DFT results

We ran r²SCAN+D3(BJ) on antimony trioxide (C2/m) and found that its volume is 15.2 Å³/atom. Measurements on Sb2O3 (Fd-3m) find a volume of 17.34 Å³/atom (diffraction).
When Co10RhPd5 (C222) is calculated with PET-OMat-S (machine-learned potential), the volume is 12.6 Å³/atom.
We ran DFT (r2SCAN) on Al2Ga4InSb7 (R3m) and found that its volume is 29.9 Å³/atom.
When Sn2GePb (I-42d) is calculated with SevenNet-0 (machine-learned potential), the volume is 35.6 Å³/atom.
When wurtzite indium antimonide ([0001] axis strained uniaxially by +2.4%) is calculated with DFT-LDA, the volume is 33.6 Å³/atom. In the lab, unstrained InSb (F-43m) shows a volume of 33.98 Å³/atom (diffraction).
We ran DFT (PBEsol) on Sn2GaZr (I4/mmm) and found that its volume is 21.0 Å³/atom.
We ran PET-MAD-S 1.6+D3(BJ) (machine-learned potential) on GeH3F2NOS (P-1) (at 0.5 GPa) and found that its volume is 12.8 Å³/atom.
We ran hybrid DFT (HSE06) on D019 InNi3 (remark: doubtful) and found that its volume is 13.2 Å³/atom.
We ran DFT-LDA on CsGeO6Br (P312) and found that its volume is 15.2 Å³/atom.
We ran hybrid DFT (HSE06) on SnIn2Rh6Ti3 (Immm) and found that its volume is 15.3 Å³/atom.
When Si (Ia-3) (+3.6% uniaxial strain along [001]) is calculated with GFN1-xTB (tight binding), the volume is 20.6 Å³/atom. As measured, unstrained Si (Ia-3) has a volume of 18.26 Å³/atom (diffraction).
When Fe5Mn2Ti (I4/mmm) (under 10 GPa) is calculated with MACE-MPA-0 (machine-learned potential), the volume is 10.7 Å³/atom.